HSE gives a (100) slab of Zr-Zn-In compound Zr2ZnIn (~11 Å slab cut parallel to {110} of the tetragonal parent structure, with Ga occupying the outermost In sites) a WF of 3.7 eV.
GGA-PBEsol gives Cu8Ge (copper germanide) (space group I4/mmm) a cell volume per atom of 12 Å3/atom.
r²SCAN gives a (11-20)-oriented surface of Mg4Pt2GaSi (magnesium platinum gallium silicide) (space group P-6m2) (film 4.3 angstroms in thickness) a WF of 3.9 eV.
M06-SX predicts that ordered SnSe0.75S0.25 (space group Cm) has a calculated band gap of 0.9 eV. When SnSe0.75S0.25 (alloy, Pnma) is measured, the band gap is 0.99 eV (77 K).
HSE gives the Au-Al compound Au3Al2 (space group Pnma) (remark: doubtful) an electronic DOS in a window of about ±0.4 eV centered on the Fermi energy of 0.186 states/eV per atom.
r2SCAN+rVV10 predicts that Pb6Te3SeS2 (space group Pmmm) (remark: doubtful: the cell and its end members may not have kept one structure) has a Pb2TeSe–Pb2TeS mixing energy (Pmmm endmembers as reference) of 7.39 meV/atom.
MACE-MPA-0 (machine-learned potential) gives the neutral V_Te defect in Y4C2Te (space group P2_1/m) (vs. pure elements, 28 atoms/cell) a formation energy of 3.5 eV.
r2SCAN+SOC gives Zr3N2 (zirconium nitride) (space group Immm) an electronic DOS in a window of about ±0.4 eV centered on the Fermi energy of 0.423 states/eV per atom.